Calculated properties

Q: What does our DFT code (PBEsol) give for HfO2: polar orthorhombic HfO2 with 2 Si and 2 H added, and 2 Hf removed, structure 58a71e?
A: The energy from the start is -2.48 eV.

Task: estimate the r2SCAN meta-GGA result for EuNi2Ge2 (I4/mmm, tetragonal).
Answer: density 8.16 g/cm³, energy above competing phases -33 meV/atom, cohesive energy 4.45 eV/atom and states at Fermi level 0.84 per eV per atom

Q: What does r2SCAN+rVV10 give for a (331)-oriented vacancy-ordered double perovskite K2PdCl6 surface?
A: The surface energy is 0.2 J/m2.

Task: estimate the DFT code (PBE) result for NbC on nitride planes Al·Al·Al·Al·Al·Al·Al·Al·Al·Al·Al·Al·Al on GaN at −2.2% strain, In in channel plane 2 (remark: planes in order from the GaN).
Answer: sheet density 24.0 10¹²/cm², mean barrier height 2.11 eV, least buckling of a nitride plane 0.61 Å, depth of the electron gas 3.77 Å and subband splitting 1.04 eV

Q: What does r2SCAN meta-GGA give for AcPdP (P-6m2, hexagonal)?
A: The density is 8.83 g/cm³, the energy above competing phases is 12 meV/atom, the cohesive energy is 5.05 eV/atom and the states at Fermi level is 0.24 per eV per atom.

Q: What does r2SCAN meta-GGA give for LiPd2Bi (Fm-3m, cubic)?
A: The volume is 17 Å³/atom.

Q: What does DFT (PBE) give for a (021)-oriented YSn2 surface (Cmcm, orthorhombic)?
A: The surface energy is 0.8 J/m2.

Task: estimate the HSE06+D3 result for Zn2HfTiN4 (Pmc21, orthorhombic).
Answer: formation energy -1.0 eV/atom

Task: estimate the r2SCAN meta-GGA result for LiNb3O4 (P-4m2, tetragonal) (without spin polarization).
Answer: formation energy -1.8 eV/atom

Task: estimate the r2SCAN meta-GGA result for Ni9Si4B2 (I-42m).
Answer: volume 10 Å³/atom

Q: What does r2SCAN meta-GGA give for YBi2O4I (P4/mmm, tetragonal)?
A: The net magnetic moment is 0.0 μB/atom.

Task: estimate the r2SCAN meta-GGA result for a (111)-oriented ThNiSb surface (F-43m, cubic) (without spin polarization).
Answer: surface energy 1.2 J/m2

Task: estimate the vdW-DF3-opt2 result for CsSb4O6Cl (P6/mmm, hexagonal).
Answer: density 4.51 g/cm³ and energy above competing phases 77 meV/atom

Task: estimate the HSE06 hybrid DFT result for InSbO4 (P21212).
Answer: calculated band gap 2.4 eV

Q: What does r2SCAN meta-GGA give for BaSr2SiO5 (I4/mcm)?
A: The density is 5.22 g/cm³, the energy above competing phases is 5 meV/atom and the cohesive energy is 5.94 eV/atom.

Q: What does r2SCAN meta-GGA give for Re2AlSi3 (Amm2, orthorhombic)?
A: The density is 10.12 g/cm³, the energy above competing phases is 121 meV/atom, the cohesive energy is 5.78 eV/atom and the states at Fermi level is 0.32 per eV per atom.

Q: What does DD-r2SCANH with spin-orbit coupling give for RbLiWO4 (I-4, tetragonal)?
A: The calculated band gap is 8.8 eV.

Q: What does VASP (PBEsol with hybrid band edges) give for hexagonal 4H-SiC with Al at a doping level of 10^18.1 cm⁻³ (growth conditions: 1300 °C, anion share 1)?
A: The log10 of the holes per cm³ is 15.95, the acceptor level is 0.354 eV, the log10 of the compensating charge per cm³ is 13.48 and the supersaturation is -0.388 eV.

Task: estimate the r2SCAN+rVV10 result for Cs2Cd2O3 (C2/m).
Answer: formation energy -1.3 eV/atom

Q: What does r2SCAN meta-GGA give for Sr2BiF (P21/c, monoclinic)?
A: The volume is 31 Å³/atom.

Q: What does r2SCAN meta-GGA give for RbLiZnO2 (I-4m2, tetragonal)?
A: The density is 4.51 g/cm³, the energy above competing phases is -23 meV/atom and the cohesive energy is 3.58 eV/atom.

Q: What does r2SCAN+rVV10 give for CsAgBr2 (Cmcm, orthorhombic)?
A: The calculated least direct gap is 2.97 eV.

Q: What does r2SCAN meta-GGA give for interstitial H in LaAl4 (Imma)?
A: The binding energy of one added H atom is -0.03 eV, the volume that one added H atom takes up is 2.4 Å³ and the change of the cell's net moment with one H atom added is 0.00 μB.

Task: estimate the r2SCAN meta-GGA result for SiNF (Pca21).
Answer: net magnetic moment 0.0 μB/atom

Task: estimate the HSE06 hybrid DFT result for Zn3In2S4 (P-4m2, tetragonal).
Answer: calculated least direct gap 1.60 eV

Q: What does our DFT code (PBEsol) give for Si: silicon with 3 B added and 4 Si removed, in charge state −1, structure 9bd597?
A: The energy from the start is 0.30 eV.

Q: What does r2SCAN meta-GGA give for a (010)-oriented CaAuSi surface (Imm2, orthorhombic)?
A: The surface energy is 1.0 J/m2.

Task: estimate the r2SCAN meta-GGA result for Na2HfF6 (P-1, triclinic).
Answer: volume 13 Å³/atom

Task: estimate the learned potential, on a structure that it relaxed and DFT didn't result for a (011)-oriented orthorhombic IrSi surface.
Answer: adsorption energy of C by a learned potential, which relaxed the structure 3.02 eV, adsorption energy of CH3 by a learned potential, which relaxed the structure -0.18 eV and adsorption energy of C less that of CH3 by a learned potential, which relaxed the structure 3.20 eV

Task: estimate the HSE (33% exact exchange) defect energies in mass action result for zinc-doped GaP containing 5 mol% AlP, with a dopant concentration of 10^18.4 cm⁻³, after growth in 10^−1 bar of hydrogen at 1000 °C and anion share 0.55 followed by annealing at 475 °C.
Answer: log10 of the holes per cm³ 18.20

Q: What does r2SCAN+rVV10 give for RbCdCl3 (Pnma, orthorhombic)?
A: The formation energy is -1.8 eV/atom.
Experiment gives RbCdCl3 (Pnma) a formation enthalpy of -856.3 kJ/mol (by solution calorimetry).

Q: What does PBE-D3 give for H2O on LiF(001) at +2% strain?
A: The distance from the site is 2.15 Å and the shift of the vacuum level is 0.078 eV.